NiAs-type baria (P63/mmc), -1% biaxial strain in the (10-10) plane by PBEsol -> lowest optical-branch frequency at the BZ center (negative for an imaginary mode) 84.14 cm⁻¹, average lattice thermal conductivity at 300 K 4.556 W/m-K, κL (⊥ c, 300 K) 4.264 W/m-K, κL along the c axis at 300 K 5.142 W/m-K, κl,avg (300 K, no isotope scattering) 4.568 W/m-K; vs observed: unstrained BaO (Fm-3m): thermal conductivity = 3 W/(m K) (ceramic, 298 K), thermal conductivity = 3 W/(m K) (300 K, experimental value quoted from Landolt-Börnstein), thermal conductivity = 2.3 W/(m K) (300 K)
Zn3AsBr3 (Pm) by PBEsol -> lowest optical-branch frequency at the BZ center (negative for an imaginary mode) 40.32 cm⁻¹
ordered Ba0.25Ca0.75Ge2 (R32), -4.5% uniaxial strain along [0001] by PBEsol -> lowest optical-branch frequency at the BZ center (negative for an imaginary mode) -50.65 cm⁻¹
Ti3Au2NiGaAl2 (Amm2) by PBEsol -> lowest optical-branch frequency at the BZ center (negative for an imaginary mode) 73.62 cm⁻¹
VZr3C2N2 (P-6m2) by PET-OMAD-S (machine-learned potential) -> lowest optical-branch frequency at the BZ center (negative for an imaginary mode) 127.7 cm⁻¹
SrTiN2 (P4/nmm) by PBEsol -> lowest optical-branch frequency at the BZ center (negative for an imaginary mode) 112.0 cm⁻¹, average lattice thermal conductivity at 300 K 9.941 W/m-K, κL (⊥ c, 300 K) 10.37 W/m-K, κL along the c axis at 300 K 9.076 W/m-K, κl,avg (300 K, no isotope scattering) 10.01 W/m-K
Ge2Sn4SiC (Amm2), +1.6% uniaxial strain along [100] by PBEsol -> lowest optical-branch frequency at the BZ center (negative for an imaginary mode) 38.47 cm⁻¹
Zn3Cd2S2Se3 (R3m), -1% biaxial strain in the (11-20) plane by PET-OMAD-S (machine-learned potential) -> lowest optical-branch frequency at the BZ center (negative for an imaginary mode) 28.97 cm⁻¹
Pd2Nb (Immm) by SevenNet-l3i5 (machine-learned potential) -> lowest optical-branch frequency at the BZ center (negative for an imaginary mode) 127.2 cm⁻¹
SnAl4SiTe2 (I-4) by r2SCAN -> lowest optical-branch frequency at the BZ center (negative for an imaginary mode) 72.58 cm⁻¹
Zn2Ni6N (P4/mmm) by PBEsol -> lowest optical-branch frequency at the BZ center (negative for an imaginary mode) 130.2 cm⁻¹, phonon contribution to the basal-plane electrical resistivity at 300 K 42.78 μΩ·cm, ρc (phonon-limited, 300 K) 117.3 μΩ·cm, EPC constant λ 0.514, 300 K electron mean free path 4.411 nm
Mg2HgZn2S5 (R3m), on the lattice of Mg2HgZn2Se5 by PET-OMat-S (machine-learned potential) -> lowest optical-branch frequency at the BZ center (negative for an imaginary mode) 29.24 cm⁻¹
Cu2ScMg (Fm-3m) by SevenNet-l3i5 (machine-learned potential) -> lowest optical-branch frequency at the BZ center (negative for an imaginary mode) 113.6 cm⁻¹
InSbTe2 (P4/mmm) by PBEsol -> lowest optical-branch frequency at the BZ center (negative for an imaginary mode) 37.56 cm⁻¹
NbAsS (Immm), -1.5% uniaxial strain along [001] by r2SCAN -> lowest optical-branch frequency at the BZ center (negative for an imaginary mode) 20.38 cm⁻¹
KBrF6 (R-3), on the lattice of KClF6 by r2SCAN+D4 -> lowest optical-branch frequency at the BZ center (negative for an imaginary mode) 92.28 cm⁻¹, mean electronic dielectric constant ε∞ 2.531, static refractive index n(0) averaged over directions 1.591, linear birefringence (e-ray index minus o-ray index) 0.036
Ru2TbB2 (I4/mmm), -1.5% uniaxial strain along [110] by HSE06 -> lowest optical-branch frequency at the BZ center (negative for an imaginary mode) 93.92 cm⁻¹
RbHBrI (Pm), on the lattice of CsHBrI by r2SCAN -> lowest optical-branch frequency at the BZ center (negative for an imaginary mode) 20.27 cm⁻¹, mean electronic dielectric constant ε∞ 2.513, static refractive index n(0) averaged over directions 1.585
Ga5InSb6 (P31m) by PET-OMAD-S (machine-learned potential) -> lowest optical-branch frequency at the BZ center (negative for an imaginary mode) 36.55 cm⁻¹, average lattice thermal conductivity at 300 K 11.23 W/m-K, κL (⊥ c, 300 K) 11.13 W/m-K, κL along the c axis at 300 K 11.41 W/m-K, κl,avg (300 K, no isotope scattering) 11.32 W/m-K
AlCoRhNi (Pmmm) by SevenNet-0 (machine-learned potential) -> lowest optical-branch frequency at the BZ center (negative for an imaginary mode) 105.8 cm⁻¹
Ca2LiPSe (P4/mmm) by PBEsol -> lowest optical-branch frequency at the BZ center (negative for an imaginary mode) -83.09 cm⁻¹
PbCoFeCr (F-43m) by r2SCAN (remark: doubtful: the cells may be in different spin or electronic states, so their differences needn't come from the stated change) -> lowest optical-branch frequency at the BZ center (negative for an imaginary mode) -35.66 cm⁻¹
LiRb5SOTe (P4mm) by PBEsol -> lowest optical-branch frequency at the BZ center (negative for an imaginary mode) 34.63 cm⁻¹, mean electronic dielectric constant ε∞ 3.265, static refractive index n(0) averaged over directions 1.807
C54 titanium digermanide (Fddd), +2% biaxial strain in the (100) plane by r2SCAN -> lowest optical-branch frequency at the BZ center (negative for an imaginary mode) 96.67 cm⁻¹
RhGeO4 (Cmmm), +1% uniaxial strain along [010] by PBEsol -> lowest optical-branch frequency at the BZ center (negative for an imaginary mode) 132.6 cm⁻¹
YInAl2N4 (I-4), +4.5% biaxial strain in the (001) plane, other dimensions held by r2SCAN -> lowest optical-branch frequency at the BZ center (negative for an imaginary mode) 165.5 cm⁻¹
CdNa2STe (P3m1), +3.38% shear strain between [1-100] and [0001] by HSE06 -> lowest optical-branch frequency at the BZ center (negative for an imaginary mode) 70.92 cm⁻¹
WLuO4 (P2/c), +0.8% biaxial strain in the (010) plane by PBEsol -> lowest optical-branch frequency at the BZ center (negative for an imaginary mode) 77.73 cm⁻¹
Sn2HfSe6 (R-3) by rVV10 -> lowest optical-branch frequency at the BZ center (negative for an imaginary mode) 16.76 cm⁻¹
KAuF6 (potassium hexafluoroaurate(V)) (R-3m) by HSE06 -> lowest optical-branch frequency at the BZ center (negative for an imaginary mode) -28.15 cm⁻¹
ordered Si0.5Sn0.5 (P-6m2), at 1 GPa by GFN1-xTB (tight binding) -> lowest optical-branch frequency at the BZ center (negative for an imaginary mode) 38.63 cm⁻¹
PtVS2Se2 (P3m1) by rVV10 -> lowest optical-branch frequency at the BZ center (negative for an imaginary mode) 33.35 cm⁻¹